Crystal; Symmetry; System; measured; Functional; Remark; Result
HfZrSe2Te2; C2/m; sheet, 2 layers; -; rev-vdW-DF2; -; mean density of states in a window of roughly ±0.2 eV centred on EF 0.143 states/eV per atom
L21 Ru₂FeSn; -; neutral Sn vacancy (V_Sn), simulation box of 32 atoms; -; GGA-PBEsol; -; "average outward relaxation of the first-neighbor shell around the defect -0.169 Å; largest displacement magnitude among host-lattice atoms 0.169 Å"
Al₁₂As₉SbP₂; Pm; -; -; LDA; doubtful; electron effective mass 0.32 m0
Au₅Ag (100); C2/m; 21.5 Å thick film; -; WC; doubtful: it includes the strain energy of another functional's geometry; surface energy σ 1.01 J/m²
NiAl7; I4/mmm; -; -; GGA-PBEsol; -; B0 100 GPa
MnP-type CrP (100); Pnma; 10.6 Å thick film; -; r²SCAN; doubtful; workfunction 4.97 eV
W₂Mo₂S₅Se₃; Cm; -; -; r²SCAN+D3(BJ); -; mean atomic volume 18.9 Å^3/atom
Mg₂SnSiN₄; C2; Al-for-Si substitution (Al_Si), substitution level 1/4; -; GGA-PBEsol; -; "total spin moment per cell 0.999 μB; maximum local spin moment 0.135 μB"
B₄N₃P; Cm; -; -; GGA-PBEsol; -; min. optical phonon freq. at Γ (imag. as negative) 97.07 cm⁻¹
InAl3O6; R3; Zn substituting for Al (site 1 of 3), 1 in 12; -; GGA-PBE; -; "total spin moment per cell 0.999 μB; maximum local spin moment 0.089 μB"
NaCl; -; -; electronic permittivity 2.33 (square of refractive index), refractive index 1.5443 (visible light); BLYP; -; "average electronic part of the relative permittivity 2.486; n∞ (orientational average) 1.577; extraordinary minus ordinary refractive index 0.000"
SrHfP2; R-3m; Ba substituting for Sr, 1 in 7; -; r²SCAN; -; energy of substitution 0.48 eV
Ti3NbN4; Cmmm; -; -; GFN1-xTB (tight binding); -; "VRH shear modulus G 117.6 GPa; VRH-averaged elastic modulus E 303.3 GPa; Poisson's ratio (Hill) 0.290"
Cr₂ReMoO₁₂; Pm; -; -; rev-vdW-DF2; -; mixing energy relative to CrMoO₆ and CrReO₆ in the P21/m structure -1.798 meV per atom
Ga₂AlN₃; Imm2; neutral O interstitial (Oᵢ), simulation box of 30 atoms; Ga2AlN3 (alloy, P63mc): band gap 4.09 eV (film, photoluminescence peak); GGA-PBE; -; "calculated largest energy gap near the Fermi level 2.348 eV; calculated energy of the lowest unoccupied state relative to the highest occupied state 2.348 eV"
Pb₃S₂Se; P3̄m1; neutral Pb antisite on the Se site (Pb_Se), 36-site supercell, all Δμ = 0 relative to the elemental phases; -; WC; doubtful: it includes the strain energy of another functional's geometry; energy of formation 3.10 eV